Computed values

At the r²SCAN level, AlAs2In in P1 shows a calculated widest gap near the Fermi level of 1.134 eV and a calculated gap between filled and empty levels of 1.134 eV.
At the r²SCAN level, yttrium substituting for calcium (YCa) in insoluble anhydrite (anhydrous calcium sulfate) (Y doping level: 25%) shows a calculated widest gap near the Fermi level of 6.507 eV and a calculated gap between filled and empty levels of 0.000 eV.
At the mBJ level, MgCdHgTe3 in P3m1 shows a calculated widest gap near the Fermi level of 1.023 eV and a calculated gap between filled and empty levels of 1.023 eV.
At the r²SCAN level, S substituting for N (site 2 of 2) in ScAl5N6 in C2/m (1 in 18) shows a calculated widest gap near the Fermi level of 3.147 eV and a calculated gap between filled and empty levels of 0.000 eV.
According to HSE, TiGe3Si2N8 in Pm has a calculated widest gap near the Fermi level of 3.449 eV and a calculated gap between filled and empty levels of 3.449 eV.
At the r²SCAN level, caesium calcium hydride in R-3m ((111) biaxial strain ε_∥ = -1%, ordered-cell indexing) shows a calculated widest gap near the Fermi level of 3.475 eV and a calculated gap between filled and empty levels of 3.475 eV.
According to GGA-PBEsol, a neutral germanium vacancy defect (VGe) (site 2 of 2) in Ge3N8Zr3 in C2 (cell size N_atoms = 28) has a calculated widest gap near the Fermi level of 0.927 eV and a calculated gap between filled and empty levels of 0.389 eV.
At the r2SCAN+rVV10 level, lead substituting for gallium (PbGa) in GaIn3SSe3 in P3m1 (on 1 of 4 sublattice sites) shows a calculated widest gap near the Fermi level of 0.218 eV and a calculated gap between filled and empty levels of 0.000 eV.
According to PBE+D3(BJ), MgO3Zn2 in P21 has a calculated widest gap near the Fermi level of 1.377 eV and a calculated gap between filled and empty levels of 1.377 eV. As measured, MgO3Zn2 (alloy, P63mc) has a band gap of 3.99 eV (film, optical transmission).
At the PBE+D3(BJ) level, tin substituting for phosphorus (SnP) in palladium thiophosphate in P-3m1 (on 1 of 4 sublattice sites) shows a calculated widest gap near the Fermi level of 1.146 eV and a calculated gap between filled and empty levels of 0.000 eV. In experiments on undoped Pd3P2S8 (P-3m1), the band gap is 2.12 eV.
At the PBEsol+D3(BJ) level, neutral arsenic on the phosphorus site (AsP) (site 1 of 4) in AlAsGa4P4 in Cm (cell size N_atoms = 30) shows a calculated widest gap near the Fermi level of 1.383 eV and a calculated gap between filled and empty levels of 1.383 eV.
At the HSEsol level, FH2La in P6/mmm shows a calculated widest gap near the Fermi level of 3.156 eV and a calculated gap between filled and empty levels of 3.156 eV.